Computed values

| Crystal | Symmetry | Case | Theory | Remark | Result | experiment |
|---|---|---|---|---|---|---|
| VNbTe5 | Amm2 | - | DFT-PBE | - | ρ 5.283 g/cm^3; average nearest-neighbor distance ⟨d_NN⟩ 2.694 Å; lattice constant a 5.436 Å; b-axis lattice constant 5.365 Å; lattice parameter c 16.86 Å; average V-site bond length (6 nearest neighbors) 2.741 Å | - |
| ordered Mg0.25Zn0.75O | P3m1 | -2.4% biaxial strain parallel to (11-20) | MACE-MPA-0 (machine-learned potential) | - | average volume per atom 12.1 Å^3/atom | - |
| SnHgSeTe | Pmm2 | uniaxial strain ∥ [010]: +4.5% | DFT (r2SCAN) | doubtful | elastic strain energy 13.43 meV atom⁻¹ | - |
| In2CO3 | P6_3/mcm | - | DFT (r2SCAN) | - | ρ 5.071 g/cm^3; average nearest-neighbor distance ⟨d_NN⟩ 1.804 Å; lattice constant a 5.376 Å; lattice parameter c 7.579 Å; average In-site bond length (6 nearest neighbors) 2.817 Å | - |
| ordered SnHf0.5Ti0.5O3 | Amm2 | - | DFT-PBEsol | - | average volume per atom 13.3 Å^3/atom | - |
| Au5Pd3Sn8 | P-3m1 | -1.5% biaxial strain parallel to (0001) | DFT (r2SCAN) | - | density of states N(E) averaged over approximately E_F ± 0.4 eV 0.338 states/eV per atom; elastic strain energy 4.105 meV atom⁻¹; average in-plane stress (σ_xx + σ_yy)/2 (tensile > 0) -2.118 GPa | - |
| Sc2InN3 | Immm | P = 2 GPa | PET-MAD-S 1.6 (machine-learned potential) | - | min. optical phonon freq. at Γ (imag. as negative) 152.6 cm⁻¹ | - |
| orthorhombic-I HfO2 | Pbca | -0.8% biaxial strain parallel to (001) | HSE06@PBE | - | theoretical band gap 5.86 eV | unstrained HfO2 (phase not stated): band gap = 5.6 eV |
| SnAs2Se2Te2 | - | 2D form | hybrid DFT (HSE06) | doubtful | conduction band minimum below the vacuum level 4.29 eV | - |
| wurtzite GaN | P63mc | - | SevenNet-l3i5 (machine-learned potential) | - | average volume per atom 11.7 Å^3/atom | volume = 11.52 Å³/atom (diffraction) |
| ScTa2Fe | P4/mmm | - | DFT-PBE | - | density of states N(E) averaged over approximately E_F ± 0.2 eV 0.917 states/eV per atom; Fermi-surface average of v_F 3.283 10⁵ m/s; spin polarisation of the electronic states near the Fermi level 0.04 %; largest local spin magnetic moment μ_spin 0.946 Bohr magnetons | - |
| GaAlNP | P3m1 | - | DFT (LDA) | - | formation energy from the elements -0.60 eV per atom | - |
| Ti7Ru3Al4 | P4mm | - | DFT (LDA) | - | density of states N(E) averaged over approximately E_F ± 0.4 eV 0.834 states/eV per atom | - |
| ordered CoSe0.5S0.5 | P-6m2 | - | DFT-PBEsol | - | elastic Debye temperature θ_D 310.2 K | - |
| WPF | P-6m2 | - | PET-MAD-S 1.6 (machine-learned potential) | doubtful: it includes the strain energy of another functional's geometry | formation energy from the elements -0.51 eV per atom | - |
| MnNF | Pmn21 | - | DFT-PBEsol | - | density of states N(E) averaged over approximately E_F ± 0.4 eV 0.539 states/eV per atom; spin polarisation of the electronic states near the Fermi level -33.27 %; largest local spin magnetic moment μ_spin 2.917 Bohr magnetons | - |
| η2-AlCu | - | uniaxial strain ∥ [100]: +1.6% | EAM (force field) | - | average volume per atom 13.5 Å^3/atom | unstrained AlCu (C2/m): volume = 14.03 Å³/atom (diffraction) |
| EuRu2GaAs | I4mm | - | MACE-MPA-0 (machine-learned potential) | - | min. optical phonon freq. at Γ (imag. as negative) 66.95 cm⁻¹ | - |
| simple cubic Ge | - | - | DFT-PBEsol | - | lattice constant a 2.665 Å; ρ 6.373 g/cm^3; average nearest-neighbor distance ⟨d_NN⟩ 2.665 Å | Ge (diamond, Fd-3m): density = 5.32 g/cm³ (298 K) |
| PrPtNiGa2 | P21/c | - | DFT-PBE | - | formation energy from the elements -0.69 eV per atom | - |
| Sc5InN6 | Cmmm | - | MACE-MPA-0 (machine-learned potential) | - | formation energy from the elements -1.58 eV per atom | - |
| ordered PbZr0.5Hf0.5O3 | P4/mmm | - | hybrid DFT (HSE06) | - | theoretical min. direct gap 3.507 eV | - |
| hexagonal LiO | P63/mmc | - | DFT (r2SCAN) | - | electron band mass 0.88 m₀ | - |
| SiC | P3m1 | +1.12% shear strain between [0001] and [1-100] | Vashishta (force field) | - | elastic strain energy 0.506 meV atom⁻¹; τ_shear 1.412 GPa | - |